Cd(N2H5)2(SO4)2 (P-1): calculated and measured properties

Volume: calculated: r2SCAN+rVV10 8.91 Å³/atom | expt.: 9.10 Å³/atom (120 K, diffraction)